First-principles data

1. Co3Pd in Pmmm, #47: DFT-PBEsol a 2.571 Å, unit-cell edge length b 3.480 Å, unit-cell edge length c 5.178 Å, density 10.15 g/cm3, average nearest-neighbor distance 2.416 Å
2. RuCuCo in P3m1: DFT-PBE (remark: doubtful: it includes the strain energy of another functional's geometry) heat of formation 0.22 eV atom⁻¹
3. 2H-SiC, uniaxial strain ∥ [1-100]: -1.2%: DFT-PBEsol cell volume per atom 10.3 A^3/atom [measured: unstrained SiC (P63mc): volume 10.34 Å³/atom (diffraction)]
4. MnVO4 in P21/c, #14, (010) biaxial strain, ε = +2.4%: DFT (LDA) electronic density of states near the Fermi level (within about 0.4 eV) 0.488 states/eV per atom, degree of spin polarisation around EF 13.32 %, highest spin moment of any atom 2.884 Bohr magnetons
5. Ga6NSb5 in Cm, #8: DFT-PBEsol heat of formation 0.00 eV atom⁻¹
6. W2N in P-31m, #162, (0001) biaxial strain, ε = +1%: DFT-PBE strain along the (0001) plane normal -1.297 %
7. SrMgH4 in Cmc21, at 4 GPa: DFT-PBE cell volume per atom 11.4 A^3/atom
8. TiWZn6 in P4/mmm, #123, +3% equibiaxial strain in (001), other strain components zero: PET-OMat-S (machine-learned potential) strain energy per atom 22.08 meV/atom, average of the two in-plane principal stresses (tension taken as positive) 7.332 GPa
9. cubic elpasolite K2NaCrF6: DFT-PBE cell volume per atom 14.8 A^3/atom [measured: volume 14.17 Å³/atom (293 K, diffraction)]
10. Nb4Sb2O in P-6m2, #187: DFT-PBE (remark: doubtful: it includes the strain energy of another functional's geometry) heat of formation -0.39 eV atom⁻¹
11. PbBr2, sheet: PBE0@PBE electron affinity 3.65 eV
12. LiNbO2 in P63/mmc, -1% biaxial strain in the (0001) plane: DFT-PBE calculated direct band gap 1.703 eV